First-principles data

compound & space group & case & theory & remark & result & measured \\
\hline
ordered Cd$_{0.25}$Zn$_{0.75}$S & Amm2 & - & evGW@r2SCAN & - & calculated E$_g$ (direct) 3.554 eV & Cd0.25Zn0.75S (alloy, P63mc): band gap 3.2 eV (film, optical absorption) \\
Ta$_2$CN & P$\bar{3}$m1 & - & PBEsol & - & electronic DOS in a window of about ±0.2 eV centered on the Fermi energy 0.455 states/eV per atom & - \\
Gd$_3$ScS & Pm$\bar{3}$m & - & r2SCAN & - & V/N 30.5 Å³ per atom & - \\
MgCd$_2$Zn$_3$O$_6$ & P3m1 & - & PET-MAD-S 1.6 (machine-learned potential) & - & bulk modulus B$_0$ 123 GPa & - \\
AgInGeSe$_4$ & I$\bar{4}$ & under uniaxial strain of +0.5% in the [001] direction & r2SCAN & - & lowest zone-center optical phonon frequency (negative if imaginary) 45.93 cm⁻¹ & - \\
SrAu$_3$Zn$_2$ & P6/mmm & - & SevenNet-0 (machine-learned potential) & - & ΔE$_f$ -0.51 eV atom⁻¹ & - \\
Ga2Al2Te3Se3 & Cm & - & r2SCAN+rVV10 & - & calculated E$_g$ (direct) 1.479 eV & - \\
Na$_2$YSbO$_4$ & P2/m & - & PBEsol & - & ΔE$_f$ -2.07 eV atom⁻¹ & - \\
MoNAs & Cmc2$_1$ & - & HISS & - & V/N 12.2 Å³ per atom & - \\
SnSi$_4$Ge$_2$C & Cm & -4.5% biaxial strain in (001), no Poisson relaxation & PBEsol & - & strain-induced change in total energy 53.15 meV per atom; average in-plane stress (tensile positive) -11.17 GPa & - \\
Hf$_8$In & I4/mmm & - & LDA & doubtful: it includes the strain energy of another functional's geometry & ΔE$_f$ -0.04 eV atom⁻¹ & - \\
NaMgAsO$_4$ & I$\bar{4}$ & - & PBEsol & without LO-TO splitting & highest optical phonon frequency at Γ 824 cm⁻¹ & - \\